WC predicts that Au2GeSb in #160 has a DOS within ~0.2 eV of EF of 0.447 states/eV per atom and an average band velocity magnitude at EF of 8.789 10⁵ m/s. PET-OMAD-S (machine-learned potential) predicts that antifluorite sodium selenide in #225 has an arithmetic mean of the Voigt and Reuss shear moduli of 13.85 GPa, a Young's modulus (Voigt–Reuss–Hill average) of 34.69 GPa, a C11 of 42.26 GPa, a C12 of 13.82 GPa, a C44 of 13.62 GPa and a max. Γ phonon freq. (computed cell) of 217.7 1/cm. MS2 gives Mo2CuRh in #123 (on the lattice of Mo2IrRh) a DOS within ~0.2 eV of EF of 0.996 states/eV per atom and an average band velocity magnitude at EF of 3.501 10⁵ m/s. MACE-MPA-0 (machine-learned potential) gives SrIr2B2 in #70 an atomic volume of 15.7 Å^3/atom. In the lab, it shows a volume of 15.19 Å³/atom (diffraction). SevenNet-l3i5 (machine-learned potential) gives ordered Ga0.4Al0.6P0.6Sb0.4 in #160 (on the lattice of Ga2Al3P3As2) a min. optical phonon freq. at Γ (imag. as negative) of 28.97 1/cm. HSE06 hybrid DFT gives CdZnSe2 in I-42d a unit-cell parameter a of 5.939 Å, a unit cell dimension c of 11.74 Å, a density ρ of 5.383 g/cm3, a mean NN distance of 2.521 Å and an average distance between Cd and its 4 nearest neighbours of 2.654 Å. r2SCAN+SOC predicts that ordered ZnS0.6Te0.4 in #5 (+3% uniaxial strain along [010]) has a calculated E_gap of 1.77 eV. HSE06 hybrid DFT gives Sc2TiN3 in #71 (on the lattice of Sc2ZrN3) a DOS within ~0.2 eV of EF of 0.216 states/eV per atom. PET-OMat-S (machine-learned potential) gives ordered CuAl0.5Ga0.5Cl4 in #5 an atomic volume of 27.6 Å^3/atom. r2SCAN-L predicts that rock-salt TaC in Fm-3m (+1.5% shear strain between [001] and [110]) has a DOS within ~0.2 eV of EF of 0.320 states/eV per atom, an average band velocity magnitude at EF of 9.332 10⁵ m/s, an elastic strain energy of 1.444 meV/atom and a τ of 2.828 GPa. HSE06 hybrid DFT predicts that ordered Si0.5Ge0.125Sn0.375 in #35 (remark: without LO-TO splitting) has a highest optical phonon frequency at Γ of 439 1/cm. PBEsol+D3 gives KTl3F4 in #6 a calculated E_gap of 2.48 eV. r2SCAN meta-GGA predicts that K2CdSiS4 in #121 has a CBM effective mass of 0.38 m₀. DFT (PBEsol) gives ordered Hg0.5Cd0.5S0.5Te0.5 in #156 a formation energy from the elements of -0.31 eV atom⁻¹. DFT (PBEsol) gives CaRhSiN in #129 a resistivity ρ at 300 K of 42.7 μΩ cm. r2SCAN meta-GGA predicts that V4Ni in #12 (+3% biaxial strain in the (001) plane, other dimensions held) has a min. optical phonon freq. at Γ (imag. as negative) of 117.2 1/cm.